Computed values

According to r²SCAN, Os2BaLi2O7 in I4/mmm has a largest atomic moment of 1.00 μB and a magnetisation of 0.00 T.
According to PBEsol+DMFT at 600 K, paramagnetic, cobalt blue (CoAl2O4) (double counting: following, kelvin: 600) has a paramagnet's largest lasting local moment along one axis by DMFT of 2.9 μB and a largest instantaneous local moment along one axis by DMFT of 2.89 μB.
According to r²SCAN, Zn2Si2As3P in C2 has an electronic permittivity by r2SCAN of 10.59.
At the r2SCAN+D4 level, C4N3Cl3O2 in Pmm2 shows a volume of 19 Å³/atom.
At the a learned potential, in random cells that it relaxed and DFT didn't level, SnFeBa2O6 in I4mm (pair: Fe Sn) shows an ordering energy by a learned potential, in cells that it relaxed and DFT didn't of -14 meV per atom.
According to LDA, MoBe22 in Fd-3m (compare: mixture) has a volume in LDA of 8.03 Å³ per atom and a formation energy in LDA of -0.042 eV per atom.
According to HSE06, MgCs4P2 in R-3m has a theoretical least direct gap of 1.50 eV.
At the r2SCAN+rVV10 level, Tl2TiF6 in P-3m1 shows a density of 6.76 g/cm³, an energy above competing phases of -57 meV/atom and a cohesive energy of 4.68 eV/atom.
According to HSE06, Cs2Ra2Pt3 in I213 has a theoretical band gap of 1.4 eV.
According to r²SCAN, Rh3YB2 in P6/mmm has a shear modulus of 113 GPa and a Young's modulus of 291 GPa.
According to r2SCAN linear response, CsCoFeSe3 in Ama2 has a magnon bandwidth by linear response of 223 meV, a Curie-Weiss temperature by linear response of -1061 K and a magnon speed by linear response of 59.5 km/s.
At the r2SCAN+rVV10 level, Cd3Cu2Se4 in P-42m shows a formation energy of -0.4 eV/atom.
At the HSE06 level, potassium metathiosilicate (K2SiS3) in C2/m shows a theoretical least direct gap of 3.88 eV.
At the r2SCAN+rVV10 level, NaRbSb2O6 in P-31m shows a net magnetic moment of 0.0 μB/atom.
According to r²SCAN, NaFeS2 in R3 has a formation energy of -0.8 eV/atom.
At the r2SCAN+rVV10 level, MnOF in P21/m shows a density of 4.54 g/cm³, an energy above competing phases of 64 meV/atom and a cohesive energy of 4.83 eV/atom.
At the r²SCAN level, Li6BN2H3 in I4/mmm shows a formation energy of -0.6 eV/atom.
At the r²SCAN level, W3Zn2Cs2O12 in R3 shows a volume of 18 Å³/atom.
At the HSE06 level, SrKCl3 in R-3 shows a theoretical band gap of 6.7 eV.
At the r2SCAN fit to orders level, TiNiN2 in I4_1/amd (transition: Néel) shows a Curie-Weiss temperature by the fit to orders of -1013 K, a magnon bandwidth by the fit to orders of 303 meV and a magnon speed by the fit to orders of 135.7 km/s.
At the r²SCAN level, iron monoaluminide (FeAl) in P6/mmm shows a volume of 15 Å³/atom. In the lab, FeAl (Pm-3m) shows a volume of 12.32 Å³/atom (diffraction).
According to PBE, BaHg2As2 in P-3m1 has a volume of 29 Å³/atom.
At the PBE level, AuCu3-type UGe3 shows a density of 10.20 g/cm³, an energy above competing phases of -123 meV/atom, a cohesive energy of 4.69 eV/atom and a states at Fermi level of 1.00 per eV per atom. As measured, it has a density of 10.245 g/cm³ (Cu3Au type, X-ray).
According to r2SCAN+D4, AuBi3Se2 in P-3m1 has a formation energy of -0.2 eV/atom.
According to HSE06, PdSeIBr in P-1 has a theoretical least direct gap of 1.53 eV.
According to r2SCAN+rVV10, thallium indium disulfide (TlInS2) in Fd-3m has a volume of 24 Å³/atom. Experiment gives TlInS2 (P63/mmc) a volume of 23.43 Å³/atom (diffraction).
According to r²SCAN, Ac2Ti3O9 in Cmmm has a mass that the first step takes up as Si of 2.7 %.
At the PBE level, Be3Nb in R-3m shows a volume of 11 Å³/atom.
At the r2SCAN+rVV10 level, Sc2AgS3Cl in P3m1 shows a volume of 20 Å³/atom.
At the HSE06 level, SnAlBaH in P3m1 shows a theoretical band gap of 1.1 eV.
According to r²SCAN, ThTi2N4 in P21/m has a net magnetic moment of 0.0 μB/atom.
According to r²SCAN, AlFe2Sc4Si3 in Cm has a volume of 17 Å³/atom.